- B2 TiRu (Pm-3m, cubic): PET-MAD (a learned potential that was trained on r2SCAN), at its own relaxed structure and not DFT's ΔHf -0.85 eV/atom; vs experiment: formation enthalpy -154 kJ/mol (calorimetry)
- Ag2MoO4 (Fd-3m): r2SCAN+D4 (remark: the highest of several) longitudinal-optical (LO) phonon frequency at the Brillouin zone center 866 cm⁻¹
- Co3Sn2S2 (R-3m, rhombohedral): r2SCAN+D3 longitudinal elastic wave velocity 5.29 km/s, transverse speed of sound 3.00 km/s, T_Debye 400 K
- rock-salt KBr (Fm-3m, cubic): HSE06+D3 ΔHf -1.97 eV/atom; vs experiment: formation enthalpy -393.9 kJ/mol (compiled standard enthalpy)
- BaMnO3 (P63mc): HSE06 mean atomic volume 13.6 Å^3/atom; vs experiment: BaMnO3 (P63/mmc): volume 13.03 Å³/atom (diffraction)
- Fe2Mo3O8 (P6_3mc, hexagonal): PBE0 mean atomic volume 11.1 Å^3/atom; vs experiment: volume 11.16 Å³/atom (diffraction)
- BN (F-43m): PET-MAD, harmonic, on a structure that the potential relaxed and DFT didn't (remark: without LO-TO splitting) highest optical phonon frequency at Γ 1021 cm⁻¹; vs experiment: highest zone-centre phonon 1055 cm⁻¹ (zinc blende, UV Raman)
- zero-dimensional perovskite Cs4PbBr6 (R-3c): r2SCANh theoretical smallest direct gap 4.86 eV; vs experiment: optical gap 3.6 eV (powder, 295 K, diffuse reflectance)
- Ba4Ge3S9Cl2 (P6_3, hexagonal): r2SCAN-L ΔHf -1.56 eV/atom
- CsCl-type GdRh: PBEsol ΔHf -0.74 eV/atom; vs experiment: formation enthalpy -140 kJ/mol (give or take 0.022, by direct synthesis calorimetry)
- antifluorite K2Se (Fm-3m), on the r2SCAN+rVV10 structure: DD-r2SCANH with spin-orbit coupling theoretical smallest direct gap 4.34 eV
- CaZn2P2 (P-3m1, trigonal): HSE06+D3 mean atomic volume 18.3 Å^3/atom; vs experiment: volume 19.31 Å³/atom (diffraction)
- Mg2Cu (Fddd, orthorhombic): HSEsol a 5.237 Å, lattice parameter b 8.983 Å, lattice parameter c 18.146 Å; vs experiment: a = 5.284, b = 9.07, c = 18.25 Å (diffraction, on the paper's own axes)
- YAG (Y3Al5O12): PBE0 (remark: of the electrons alone, at long wavelengths) refractive index (RI) 1.81, refractive index anisotropy (Δn) 0.000; vs experiment: refractive index 1.82 (garnet, cubic, at 1064 nm)
- SbF3 (Ama2): r2SCAN0 a 7.187 Å, lattice parameter b 7.454 Å, lattice parameter c 4.908 Å; vs experiment: a = 7.26, b = 7.46, c = 4.95 Å (diffraction, on the paper's own axes)
- rock-salt EuTe: HSE06+D3 theoretical Eg 0.67 eV; vs experiment: optical gap 2.0 eV (4f-5d edge, optical spectroscopy)